First-principles data

Q: What does LDA give for BaSrZrTiO6 (space group I-4)?
A: The theoretical energy band gap is 2.5 eV.

Q: What does GGA-PBE give for Pb2SSe (100) (space group Pmn21) (thickness t = 8.6 Å)?
A: The theoretical energy band gap is 1.1 eV.
In experiments on bulk PbS0.5Se0.5 (alloy, Fm-3m), the band gap is 0.33 eV (300 K).

Q: What does PBE+D3 give for CaMgF4 (space group P4/mmm)?
A: The theoretical energy band gap is 6.1 eV.

Task: estimate the rev-vdW-DF2 result for CdTeMoO6 (space group P-421m).
Answer: theoretical energy band gap 3.0 eV
As measured, it has a band gap of 3.59 eV (tetragonal).

Q: What does PW91 give for Ni2GeSi (010) (space group P21/m) (thickness t = 3.4 Å)?
A: The theoretical energy band gap is 0.0 eV.

Q: What does LDA give for the (100) surface of V3B2 (space group P4/mbm) (8.6 Å film)?
A: The theoretical energy band gap is 0.0 eV.
As measured, bulk V3B2 (P4/mbm) has a band gap of 0 eV (metallic, no gap).

Task: estimate the GGA-PBEsol result for the (10-10) surface of LaYO3 (space group R32) (3.5 Å film).
Answer: theoretical energy band gap 3.2 eV

Task: estimate the PBE0 result for orthorhombic BaH2 (010) (thickness t = 8.2 Å).
Answer: theoretical energy band gap 4.1 eV

Q: What does GGA-PBEsol give for Ba2SrSnHf4O12 (space group I4/mmm)?
A: The theoretical energy band gap is 3.4 eV.

Task: estimate the GGA-PBEsol result for Zn2SnSiN4 (space group Pc).
Answer: theoretical energy band gap 1.3 eV

Q: What does GGA-PBEsol give for SnSiO4 (100) (space group Pmn21) (thickness t = 4.4 Å) (remark: doubtful: the gap is so narrow that the bands may be crossed or inverted)?
A: The theoretical energy band gap is 0.1 eV.

Task: estimate the GGA-PBE result for PtPdGeSi (space group Pmc21).
Answer: theoretical energy band gap 0.0 eV

Q: What does MS2 give for Li2MnO2F (010) (space group Cc) (thickness t = 13.1 Å)?
A: The theoretical energy band gap is 0.6 eV.

Q: What does GLLB-SC give for the (11-20) surface of Ga2AlP3 (space group P3m1) (3.9 Å film)?
A: The theoretical energy band gap is 3.4 eV.

Task: estimate the PBE+SOC result for rock salt PbTe (001) (thickness t = 19.7 Å).
Answer: theoretical energy band gap 0.4 eV
Experimentally, bulk PbTe (Fm-3m) has a band gap of 0.31 eV (direct).

Task: estimate the revPBE+D3 result for the (10-10) surface of wurtzite ZnS (space group P63mc) (6.5 Å film).
Answer: theoretical energy band gap 2.7 eV
When bulk ZnS (P63mc) is measured, the band gap is 3.87 eV.

Task: estimate the HSE result for HgZnSe2 (10-10) (space group P63mc) (thickness t = 3.6 Å).
Answer: theoretical energy band gap 1.9 eV

Task: estimate the PBE+D3(BJ) result for Ga3As2Sb (11-20) (space group P3m1) (thickness t = 4.1 Å).
Answer: theoretical energy band gap 1.3 eV

Task: estimate the GGA-PBE result for the (11-20) surface of HgCd (space group R-3m) (7.1 Å film).
Answer: theoretical energy band gap 0.0 eV

Q: What does GGA-PBEsol give for Bi2O2Te (101) (space group I4/mmm) (thickness t = 7.7 Å)?
A: The theoretical energy band gap is 0.9 eV.

Task: estimate the PBEsol+D3 result for the (11-20) surface of In3AlP4 (space group P3m1) (10.2 Å film).
Answer: theoretical energy band gap 1.5 eV
When In3AlP4 (alloy, P63mc) is measured, the band gap is 2.05 eV (nanostructure, 300 K, cathodoluminescence).

Q: What does r²SCAN give for Sr4Al3GaSi4H4 (space group P3m1)?
A: The theoretical energy band gap is 0.7 eV.

Q: What does HSEsol give for Li2BaMgP2O8 (space group P-3)?
A: The theoretical energy band gap is 7.7 eV.

Task: estimate the HSE result for a two-dimensional structure of rhombohedral Sb2Te3 (number of layers: 1).
Answer: theoretical energy band gap 1.1 eV
Experiment gives bulk Sb2Te3 (layered quintuple-layer structure, R-3m) a band gap of 0.2 eV (scanning tunneling spectroscopy).

Task: estimate the WC result for M'-YTaO4 (space group P2/c).
Answer: theoretical energy band gap 4.0 eV
In experiments on it, the optical gap is 5.1 eV (at an unstated temperature, from absorption and luminescence, on a powder).

Q: What does PBE+D3 give for LiAg2Cd (110) (space group Fm-3m) (thickness t = 4.7 Å)?
A: The theoretical energy band gap is 0.0 eV.

Task: estimate the GGA-PBEsol result for the (100) surface of Pd5Cu2 (space group C2/m) (5.5 Å film).
Answer: theoretical energy band gap 0.0 eV

Task: estimate the HSE06@PBE result for a two-dimensional structure of CdZnBr4 (space group C2/m) (layer count 2).
Answer: theoretical energy band gap 4.2 eV

Task: estimate the PBE+D3(BJ) result for Mo3SeS5 (space group Cm).
Answer: theoretical energy band gap 0.7 eV

Task: estimate the HSE result for a two-dimensional structure of NbSe2Br2 (space group P-1) (layer count 2).
Answer: theoretical energy band gap 1.9 eV

Q: What does GGA-PBE give for rutile TiO2?
A: The theoretical energy band gap is 1.9 eV.
In experiments on it, the band gap is 3.0 eV (rutile, direct).

Task: estimate the LDA result for a two-dimensional structure of NbSSe (space group R3m) (layer count 4).
Answer: theoretical energy band gap 0.0 eV